Simulation summary

Formula & Space group & Case & Method & Remark & Result & measured \\
\hline
Ag & Fm-3m & - & EAM (force field) & - & arithmetic mean of the Voigt and Reuss shear moduli 29.86 GPa; Young's modulus (Voigt–Reuss–Hill average) 81.77 GPa; elastic constant C$_{11}$ 124.8 GPa; elastic constant C$_{12}$ 93.82 GPa; elastic constant C$_{44}$ 46.27 GPa; ν$_{H}$ 0.369 & shear modulus 30.3 GPa (293 K, isotropic aggregate), Young's modulus 79 GPa (fcc), C11 124 GPa (single crystal, 300 K), C12 93.4 GPa (single crystal, 293 K), C44 45.3 GPa (single crystal, 298 K), Poisson's ratio 0.379 (polycrystal, drawn rod, static lateral contraction) \\
CsLiOsO4 & I-4 & - & GGA-PBEsol & - & arithmetic mean of the Voigt and Reuss shear moduli 6.93 GPa; Young's modulus (Voigt–Reuss–Hill average) 18.25 GPa; elastic constant C$_{11}$ 31.53 GPa; elastic constant C$_{12}$ 3.61 GPa; elastic constant C$_{13}$ 12.37 GPa; elastic constant C$_{33}$ 32.03 GPa & - \\
AuMn$_{4}$C$_{2}$As & P-6m2 & - & PET-OMat-S (machine-learned potential) & - & arithmetic mean of the Voigt and Reuss shear moduli 56.23 GPa; Young's modulus (Voigt–Reuss–Hill average) 152.5 GPa; elastic constant C$_{11}$ 267.6 GPa; elastic constant C$_{12}$ 144.2 GPa; elastic constant C$_{13}$ 137.7 GPa; elastic constant C$_{33}$ 222.2 GPa & - \\
In$_{2}$CuAu$_{2}$ & C2/m & - & PET-OMat-S (machine-learned potential) & doubtful: it relaxed to a cell whose proportions differ from the given one's by over 8% & arithmetic mean of the Voigt and Reuss shear moduli 10.56 GPa; Young's modulus (Voigt–Reuss–Hill average) 30.00 GPa; ν$_{H}$ 0.421; longitudinal sound speed in the polycrystalline material 2.568 km s⁻¹; polycrystalline shear wave velocity 0.950 km s⁻¹; elastic Debye temperature θ$_{D}$ 119.3 K & - \\
Bi$_{2}$SbAsS$_{6}$Se$_{2}$ & P1 & - & PET-MAD-S 1.6 (machine-learned potential) & - & arithmetic mean of the Voigt and Reuss shear moduli 6.01 GPa; Young's modulus (Voigt–Reuss–Hill average) 15.93 GPa; ν$_{H}$ 0.325; longitudinal sound speed in the polycrystalline material 2.297 km s⁻¹; polycrystalline shear wave velocity 1.171 km s⁻¹; elastic Debye temperature θ$_{D}$ 125.1 K & - \\
BiBaK & F-43m & - & r²SCAN & - & arithmetic mean of the Voigt and Reuss shear moduli 9.34 GPa; Young's modulus (Voigt–Reuss–Hill average) 24.00 GPa; elastic constant C$_{11}$ 33.55 GPa; elastic constant C$_{12}$ 11.19 GPa; elastic constant C$_{44}$ 8.28 GPa & - \\
Al$_{6}$Ga$_{2}$Ir & P-62m & - & PET-OMat-S (machine-learned potential) & - & arithmetic mean of the Voigt and Reuss shear moduli 30.22 GPa; Young's modulus (Voigt–Reuss–Hill average) 81.01 GPa; elastic constant C$_{11}$ 147.1 GPa; elastic constant C$_{12}$ 57.72 GPa; elastic constant C$_{13}$ 63.62 GPa; elastic constant C$_{33}$ 105.0 GPa & - \\
YBa$_{4}$AsO$_{8}$ & Cmmm & - & SevenNet-0 (machine-learned potential) & - & arithmetic mean of the Voigt and Reuss shear moduli 48.36 GPa; Young's modulus (Voigt–Reuss–Hill average) 122.3 GPa; ν$_{H}$ 0.265; longitudinal sound speed in the polycrystalline material 5.047 km s⁻¹; polycrystalline shear wave velocity 2.854 km s⁻¹; elastic Debye temperature θ$_{D}$ 368.9 K & - \\
KPtF3 & Pm-3m & - & PET-MAD-S 1.6 (machine-learned potential) & - & arithmetic mean of the Voigt and Reuss shear moduli 12.43 GPa; Young's modulus (Voigt–Reuss–Hill average) 35.58 GPa; elastic constant C$_{11}$ 130.3 GPa; elastic constant C$_{12}$ 64.06 GPa; elastic constant C$_{44}$ 5.53 GPa; ν$_{H}$ 0.431 & - \\
GaZnAu$_{2}$Y$_{4}$ & R-3m & - & PET-OMat-S (machine-learned potential) & - & arithmetic mean of the Voigt and Reuss shear moduli 27.19 GPa; Young's modulus (Voigt–Reuss–Hill average) 72.28 GPa; elastic constant C$_{11}$ 113.6 GPa; elastic constant C$_{12}$ 52.99 GPa; elastic constant C$_{13}$ 47.55 GPa; elastic constant C$_{33}$ 112.1 GPa & - \\
Pb2STe & R-3m & - & r²SCAN & - & arithmetic mean of the Voigt and Reuss shear moduli 28.12 GPa; Young's modulus (Voigt–Reuss–Hill average) 70.84 GPa; relative total energy (P4/mmm phase taken as zero) -66.40 meV per atom; ν$_{H}$ 0.260; longitudinal sound speed in the polycrystalline material 3.330 km s⁻¹ & - \\
BiAg$_{3}$Rb$_{2}$CsSb & R3m & - & PET-OMat-S (machine-learned potential) & - & arithmetic mean of the Voigt and Reuss shear moduli 6.85 GPa; Young's modulus (Voigt–Reuss–Hill average) 17.83 GPa; elastic constant C$_{11}$ 23.29 GPa; elastic constant C$_{12}$ 8.06 GPa; elastic constant C$_{13}$ 11.47 GPa; elastic constant C$_{33}$ 28.60 GPa & - \\
CoTaSi & F-43m & - & GGA-PBEsol & - & arithmetic mean of the Voigt and Reuss shear moduli 123.0 GPa; Young's modulus (Voigt–Reuss–Hill average) 311.2 GPa; elastic constant C$_{11}$ 382.7 GPa; elastic constant C$_{12}$ 139.4 GPa; elastic constant C$_{44}$ 123.9 GPa & - \\
La4RhLi3 & Pmm2 & - & PET-MAD-S 1.6 (machine-learned potential) & doubtful: it relaxed to a cell whose proportions differ from the given one's by over 8% & arithmetic mean of the Voigt and Reuss shear moduli 6.54 GPa; Young's modulus (Voigt–Reuss–Hill average) 18.33 GPa; ν$_{H}$ 0.401; longitudinal sound speed in the polycrystalline material 2.772 km s⁻¹; polycrystalline shear wave velocity 1.126 km s⁻¹; elastic Debye temperature θ$_{D}$ 126.0 K & - \\
Ga$_{4}$AgNi & P4/mmm & - & SevenNet-l3i5 (machine-learned potential) & doubtful: it relaxed to a cell whose proportions differ from the given one's by over 8% & arithmetic mean of the Voigt and Reuss shear moduli 16.27 GPa; Young's modulus (Voigt–Reuss–Hill average) 45.36 GPa; elastic constant C$_{11}$ 95.01 GPa; elastic constant C$_{12}$ 59.41 GPa; elastic constant C$_{13}$ 59.94 GPa; elastic constant C$_{33}$ 91.00 GPa & - \\
Zn$_{2}$SiSe$_{4}$ & Fd-3m & on the lattice of Ni2SiSe4 & GGA-PBEsol & - & arithmetic mean of the Voigt and Reuss shear moduli 23.01 GPa; Young's modulus (Voigt–Reuss–Hill average) 65.05 GPa; elastic constant C$_{11}$ 136.8 GPa; elastic constant C$_{12}$ 120.0 GPa; elastic constant C$_{44}$ 43.85 GPa; ν$_{H}$ 0.414 & - \\
Sn$_{3}$Ru$_{4}$Mn & I4/mmm & - & MACE-MPA-0 (machine-learned potential) & - & arithmetic mean of the Voigt and Reuss shear moduli 81.18 GPa; Young's modulus (Voigt–Reuss–Hill average) 212.4 GPa; highest phonon frequency at q = 0 for the cell used in the calculation 218.5 cm⁻¹; ν$_{H}$ 0.308; longitudinal sound speed in the polycrystalline material 5.250 km s⁻¹; polycrystalline shear wave velocity 2.765 km s⁻¹ & - \\
Ru$_{2}$MoNb$_{3}$ & P4/mmm & - & MACE-MPA-0 (machine-learned potential) & - & arithmetic mean of the Voigt and Reuss shear moduli 66.42 GPa; Young's modulus (Voigt–Reuss–Hill average) 181.5 GPa; elastic constant C$_{11}$ 323.2 GPa; elastic constant C$_{12}$ 196.7 GPa; elastic constant C$_{13}$ 166.4 GPa; elastic constant C$_{33}$ 336.6 GPa & - \\
ZnBaGe$_{2}$O$_{6}$ & R-3 & on the lattice of SrZnGe2O6 & rigid-ion Morse (force field) & - & arithmetic mean of the Voigt and Reuss shear moduli 51.83 GPa; Young's modulus (Voigt–Reuss–Hill average) 136.4 GPa; elastic constant C$_{11}$ 292.7 GPa; elastic constant C$_{12}$ 102.5 GPa; elastic constant C$_{13}$ 53.53 GPa; elastic constant C$_{33}$ 166.4 GPa & - \\
SSeSn$_3$Te & Cm & - & GGA-PBEsol & - & arithmetic mean of the Voigt and Reuss shear moduli 29.85 GPa; Young's modulus (Voigt–Reuss–Hill average) 74.55 GPa; ν$_{H}$ 0.249; longitudinal sound speed in the polycrystalline material 3.818 km s⁻¹; polycrystalline shear wave velocity 2.208 km s⁻¹; elastic Debye temperature θ$_{D}$ 243.6 K & - \\
BaSr$_{4}$O$_{5}$ & I4/m & - & rigid-ion Morse (force field) & - & arithmetic mean of the Voigt and Reuss shear moduli 38.18 GPa; Young's modulus (Voigt–Reuss–Hill average) 97.11 GPa; elastic constant C$_{11}$ 146.6 GPa; elastic constant C$_{12}$ 41.74 GPa; elastic constant C$_{13}$ 25.47 GPa; elastic constant C$_{33}$ 159.5 GPa & - \\
Co$_{5}$Mo & Cmmm & - & MACE-MPA-0 (machine-learned potential) & - & arithmetic mean of the Voigt and Reuss shear moduli 114.3 GPa; Young's modulus (Voigt–Reuss–Hill average) 289.3 GPa; ν$_{H}$ 0.266; longitudinal sound speed in the polycrystalline material 6.145 km s⁻¹; polycrystalline shear wave velocity 3.469 km s⁻¹; elastic Debye temperature θ$_{D}$ 510.7 K & - \\
BiGaS$_{2}$ & C2/c & - & MACE-MPA-0 (machine-learned potential) & doubtful: this method may have relaxed the cell to another structure than the given one & arithmetic mean of the Voigt and Reuss shear moduli 22.16 GPa; Young's modulus (Voigt–Reuss–Hill average) 60.38 GPa & - \\
La$_{2}$CaSe$_{3}$ & P-3m1 & - & SevenNet-0 (machine-learned potential) & - & arithmetic mean of the Voigt and Reuss shear moduli 20.59 GPa; Young's modulus (Voigt–Reuss–Hill average) 55.29 GPa; elastic constant C$_{11}$ 84.59 GPa; elastic constant C$_{12}$ 38.35 GPa; elastic constant C$_{13}$ 52.24 GPa; elastic constant C$_{33}$ 73.54 GPa & - \\
ScPdLiAl & I-4m2 & - & MACE-MPA-0 (machine-learned potential) & - & arithmetic mean of the Voigt and Reuss shear moduli 43.78 GPa; Young's modulus (Voigt–Reuss–Hill average) 111.4 GPa; elastic constant C$_{11}$ 114.6 GPa; elastic constant C$_{12}$ 65.16 GPa; elastic constant C$_{44}$ 64.18 GPa; ν$_{H}$ 0.273 & - \\
Pb3SnCd2Te6 & P-3m1 & P-3m1 order with 17% unlike pairs & MACE-MPA-0 (machine-learned potential) & - & arithmetic mean of the Voigt and Reuss shear moduli 14.65 GPa; Young's modulus (Voigt–Reuss–Hill average) 39.27 GPa; highest phonon frequency at q = 0 for the cell used in the calculation 128.9 cm⁻¹; total energy with respect to the P3m1-ordered phase 0.051 meV per atom; ν$_{H}$ 0.340; longitudinal sound speed in the polycrystalline material 2.871 km s⁻¹ & - \\
Hg$_{2}$SiTe$_{4}$ & I-42m & - & vdW-DF2 & - & arithmetic mean of the Voigt and Reuss shear moduli 10.40 GPa; Young's modulus (Voigt–Reuss–Hill average) 27.93 GPa; elastic constant C$_{11}$ 43.29 GPa; elastic constant C$_{12}$ 15.17 GPa; elastic constant C$_{13}$ 28.15 GPa & - \\
Ni$_{2}$ZrSb$_{2}$ & I4/mmm & - & PET-OMat-S (machine-learned potential) & - & arithmetic mean of the Voigt and Reuss shear moduli 25.01 GPa; Young's modulus (Voigt–Reuss–Hill average) 70.04 GPa; elastic constant C$_{11}$ 158.9 GPa; elastic constant C$_{12}$ 97.64 GPa; elastic constant C$_{13}$ 98.20 GPa; elastic constant C$_{33}$ 145.4 GPa & - \\
RuMnYGe$_{2}$ & I-4m2 & - & MACE-MPA-0 (machine-learned potential) & - & arithmetic mean of the Voigt and Reuss shear moduli 53.33 GPa; Young's modulus (Voigt–Reuss–Hill average) 139.8 GPa; elastic constant C$_{11}$ 166.1 GPa; elastic constant C$_{12}$ 91.02 GPa; elastic constant C$_{13}$ 101.4 GPa; elastic constant C$_{33}$ 197.7 GPa & - \\
CdCu$_{2}$GeS$_{3}$Se & Cm & - & r²SCAN & - & arithmetic mean of the Voigt and Reuss shear moduli 28.41 GPa; Young's modulus (Voigt–Reuss–Hill average) 75.53 GPa; ν$_{H}$ 0.329; longitudinal sound speed in the polycrystalline material 4.761 km s⁻¹; polycrystalline shear wave velocity 2.403 km s⁻¹ & - \\
AuAg$_{3}$O$_{6}$ & P1 & - & GGA-PBEsol & - & arithmetic mean of the Voigt and Reuss shear moduli 37.04 GPa; Young's modulus (Voigt–Reuss–Hill average) 97.83 GPa; ν$_{H}$ 0.321; longitudinal sound speed in the polycrystalline material 4.147 km s⁻¹; polycrystalline shear wave velocity 2.131 km s⁻¹ & - \\
Ni$_{3}$Ru$_{3}$IrMo & P-4m2 & - & MACE-MPA-0 (machine-learned potential) & - & arithmetic mean of the Voigt and Reuss shear moduli 118.8 GPa; Young's modulus (Voigt–Reuss–Hill average) 310.5 GPa; elastic constant C$_{11}$ 356.7 GPa; elastic constant C$_{12}$ 214.6 GPa; elastic constant C$_{13}$ 215.0 GPa; elastic constant C$_{33}$ 412.5 GPa & - \\